ordered SrZnGe0.5Sn0.5 (11-20) surface [P-6m2], slab thickness = 8.9 Å by HSE06 (remark: doubtful: this k-mesh is coarse for a metal) => ionization potential 3.66 eV
Sc1 Se2 [P-1], atomically thin sheet, thickness of 2 layers by HISS+SOC => calculated smallest valence-to-conduction band gap at the same k-point 3.062 eV, directionally averaged hole effective mass (harmonic mean) 1.747 m0
Ca2PdPtIn [C2] by PBEsol => density of electronic states g(E) within roughly 0.4 eV on either side of the Fermi level 0.400 states/eV per atom, arithmetic mean of the Voigt and Reuss shear moduli 29.24 GPa, isotropic Young's modulus in the Voigt–Reuss–Hill (VRH) scheme 77.13 GPa, frequency of the highest optical mode at Γ in the computed cell 206.7 cm⁻¹, mixing enthalpy with respect to C2/c Ca2Pt2In and C2/c Ca2Pd2In -2.604 meV/atom, Poisson's ratio from the Hill-averaged bulk and shear moduli 0.319
Pb5Sn2S7 [P-1], (010) surface, 13.0 Å film by SOGGA => calculated band gap 0.75 eV
As2 Cu6 P1 S7 [P1], closely spaced dopants by r2SCAN => minimum distance between the two phosphorus atoms 3.473 Å
Au1 Co2 Si4 [R-3m], arsenic substituting for silicon (10-fold site), on 1 of 16 sublattice sites by r2SCAN-L => density of electronic states g(E) within roughly 0.4 eV on either side of the Fermi level 0.385 states/eV per atom
Mg11 Pt1 Sr1 [P-1], neutral platinum antisite on the magnesium site (next to 8 Mg and 2 Pt), 26-atom simulation cell by PBEsol => density of electronic states g(E) within roughly 0.4 eV on either side of the Fermi level 0.496 states/eV per atom
Al3 B1 N1 P3 (010) surface [Cm], slab thickness = 5.2 Å by HSE06 => calculated band gap 0.81 eV
Au2ZnAl2 [Pmmn] by r2SCAN => a 4.336 Å, lattice parameter b 4.346 Å, c-axis lattice parameter 9.129 Å, ρ 9.909 g/cm^3, mean nearest-neighbor separation 2.614 Å, separation of the closest pair of atoms 2.584 Å
Ag3 Au4 Bi1 [Pmma], neutral gold antisite on the silver site (site 3 of 3), 32-atom supercell, referenced to the pure elements by AM05 (remark: doubtful: it includes the strain energy of another functional's geometry) => energy of formation 0.08 eV
As2 Pd7 Zr1 [I4/mmm] by r2SCAN+D3(BJ)-ATM => density of electronic states g(E) within roughly 0.2 eV on either side of the Fermi level 0.408 states/eV per atom
MgCo4Sn6 [I-42m] by PBEsol => density of electronic states g(E) within roughly 0.4 eV on either side of the Fermi level 0.448 states/eV per atom
Al1 O3 Sc1 [P21/m] by MACE-MPA-0 (machine-learned potential) => volume 12.2 Å³ per atom; vs experiment: Al1 O3 Sc1 (Pnma): volume = 9.30 Å³/atom (diffraction)
Co2 Te2 Y7 [Imm2], selenium substituting for tellurium (8-fold site), on 1 of 6 sublattice sites by r2SCAN => a 3.858 Å, lattice parameter b 15.59 Å, c-axis lattice parameter 9.514 Å, average nearest-neighbor distance at the 8-coordinate dopant site 3.118 Å, relative variation of the volume per atom -1.173 %
Br3 K2 Tl1 (010) surface [Immm], slab thickness = 13.1 Å by r2SCAN => electron affinity 1.41 eV
Ag1 F12 Ta2 [P-1] by r2SCAN+D3(BJ) => formation energy -3.00 eV atom⁻¹